Calculated properties

SiN2 (Pa-3) was studied in r²SCAN, where its formation energy equals -0.6 eV per atom.

Within PBEsol, the Mg-Cu-In compound MgCuIn (P6_3/mmc) is found to have a formation energy of -0.1 eV per atom.

Within r2SCAN+rVV10, ilmenite-type LiTaO3 (R-3) is found to have a formation energy of -2.9 eV per atom. In experiments on LiTaO3 (rhombohedral, R3c), the formation enthalpy is -1416 kJ/mol (powder, 298 K, oxide melt solution calorimetry with thermochemical cycle).

cesium lead antimonide (CsPbSb) (Imm2) was studied in r2SCAN+rVV10, where its formation energy equals -0.4 eV per atom.

Within r²SCAN, potassium indium chloride (KInCl4) (Pnma) (no spin) is found to have a formation energy of -1.7 eV per atom.

Within r2SCAN+rVV10, KGeH3 (R3m) is found to have a formation energy of -0.2 eV per atom.

lithium calcium silver arsenide (LiCa2AgAs2) (Pmc2_1) was studied in r²SCAN, where its formation energy equals -1.1 eV per atom.

Nb3GaB5 (P-62m) was studied in r²SCAN, where its formation energy equals -0.5 eV per atom.

Within r²SCAN, the Sc-Zn-Sn compound Sc2ZnSn (Fm-3m) is found to have a formation energy of -0.5 eV per atom.

the Lu-Mg-Pb compound LuMgPb (I4/mmm) was studied in r2SCAN+rVV10, where its formation energy equals -0.4 eV per atom.

Ca2H2O (P-3m1) was studied in r²SCAN, where its formation energy equals -1.6 eV per atom.

Within r²SCAN, RbHClF (Pmn2_1) is found to have a formation energy of -1.9 eV per atom.

Within r²SCAN, BaPt2Cu2 (I4/mmm) is found to have a formation energy of -0.3 eV per atom.

Within r2SCAN+rVV10, potassium antimonide (K3Sb2) (C2/m) is found to have a formation energy of -0.5 eV per atom.

the Cs-Sn-Bi compound Cs2SnBi2 (Ibam) was studied in r²SCAN, where its formation energy equals -0.4 eV per atom.

BaSrPb (Pmc21) was studied in r2SCAN+rVV10, where its formation energy equals -0.7 eV per atom.

LaYO2I2 (P4mm) was studied in r2SCAN+D4, where its formation energy equals -3.1 eV per atom.

Th2(CN2)N2 (Cmce) was studied in PBEsol, where its formation energy equals -1.3 eV per atom.

γ-TeO2 was studied in r2SCAN+rVV10, where its formation energy equals -1.1 eV per atom. Experiment gives TeO2 (P41212) a formation enthalpy of -77.1 kcal/mol (298 K).

Within r²SCAN, lithium thallium gallium oxide (LiTl4GaO4) (I-4) is found to have a formation energy of -1.2 eV per atom.

PtSbTe (P213) was studied in r2SCAN+rVV10, where its formation energy equals -0.4 eV per atom.

Sn2SbSF5 (Pm) was studied in r²SCAN, where its formation energy equals -1.9 eV per atom.

Hf2GeN2I4 (Amm2) was studied in r2SCAN+D4, where its formation energy equals -1.2 eV per atom.

Within r²SCAN, ThIrGe (P-62m) is found to have a formation energy of -1.0 eV per atom.